First-principles data

crystal	symmetry	case	functional	remark	result	experimental value
BaHfAs2O8	C2/m	at 8 GPa	PBEsol	-	cell volume per atom 13.5 A^3/atom	-
Si7C	Amm2	strained +1.12% in shear between [100] and [001]	r2SCAN	-	⟨dNN⟩ 2.142 angstrom; min. C–1NN distance 1.995 angstrom; longest center-to-vertex distance in the C coordination polyhedron 2.151 angstrom	-
Na6OPo2	P-3m1	-	PBEsol	-	elastic constant C13 14.59 GPa; elastic constant C33 36.73 GPa; elastic constant C44 15.27 GPa; ν_VRH 0.250; longitudinal sound velocity vl (polycrystalline) 3.148 km s⁻¹; vt (polycrystal) 1.818 km s⁻¹	-
YbPdAg4	F-43m	-	PBEsol	-	calculated bandgap 0.00 eV	-
TiSiC2	P-4m2	-	SCAN+rVV10	-	directionally averaged hole effective mass (harmonic mean) 1.234 m_e	-
Pt2TaAl	Pmm2	same cell size and shape as MgTaPt2	HSE06	-	calculated bandgap 0.00 eV	-
ZnN	F-43m	-	rVV10	-	N(E) within ~0.4 eV of EF 0.767 states/eV per atom	-
Ga3BiSe6	Pm	-	HSE06+D3(BJ)	-	cell volume per atom 24.4 A^3/atom	-
CdTi2	Fmmm	-	PBEsol+DMFT	-	largest persistent d-electron local moment in the paramagnet 0.136 Bohr magnetons; largest instantaneous d-shell magnetic moment 1.698 Bohr magnetons; quasiparticle mass enhancement 1.208	-
Au4Mn	I4/m	-	r2SCAN	-	volumetric mass density 16.43 g/cc; ⟨dNN⟩ 2.850 angstrom; cell parameter a 6.521 angstrom; unit-cell parameter c 4.007 angstrom; avg. NN distance at the Mn site (12 neighbors) 2.878 angstrom	density = 16.7 g/cm³ (ordered tetragonal), a = 6.459, c = 4.042 Å (tetragonal Ni4Mo-type, X-ray diffraction)
Ni2InSn	Cmcm	-	MACE-MPA-0 (machine-learned potential)	-	min. optical phonon freq. at Γ (imag. as negative) 46.13 cm^-1	-
CdPd2La	R-3m	-	r2SCAN	-	formation energy from the elements -0.72 eV/atom	-
Y3CuSi2Al3	P-62m	same cell size and shape as Y3CuGa2Al3	SCAN	-	N(E) within ~0.2 eV of EF 0.453 states/eV per atom	-
Ta2MgO6	P4_2/mnm	-	DD-RSH-CAM	-	calculated bandgap 5.52 eV	optical gap = 4.28 eV (at an unstated temperature, from the absorption edge in transmission, on a single crystal)
Ba2Al7Si	P-4m2	-	PET-OMat-S (machine-learned potential)	-	cell volume per atom 23.5 A^3/atom	-
Zr3SeS5	R3	biaxial ε∥ = -1%, (0001) plane	LDA	-	cell volume per atom 21.1 A^3/atom	-
Li5Zn4	P-3m1	-	PBEsol	-	N(E) within ~0.2 eV of EF 0.337 states/eV per atom	-
BeCd3Te3S	Cm	-	vdW-DF3-opt2	doubtful: it includes the strain energy of another functional's geometry	formation energy from the elements -0.48 eV/atom	-
Th2P2Se	P-3m1	-	LDA+SOC	-	incompressibility 94 GPa	-
CuSiO3	Pmma	biaxial ε∥ = -1%, (001) plane	RS-DDH	not the ground state	largest local magnetic moment (spin contribution) 0.778 Bohr magnetons	-
Al3InP2Sb2	Cm	strained +2.25% in shear between [010] and [001]	SevenNet-0 (machine-learned potential)	-	min. optical phonon freq. at Γ (imag. as negative) 50.82 cm^-1	-
CeAu2Cd	Fm-3m	-	r2SCAN	-	total magnetic moment per atom 0.29 μ_B/atom	-
1T-HfSe2	P-3m1	-1.6% uniaxial deformation along [1-100]	LDA	-	min. optical phonon freq. at Γ (imag. as negative) 104.3 cm^-1	-
AgCuAl2O4	P-6m2	-2.4% biaxial strain in the (0001) plane	r2SCAN	-	strain-induced change in total energy 15.36 meV per atom; average of the two in-plane principal stresses (tension taken as positive) -10.32 GPa	-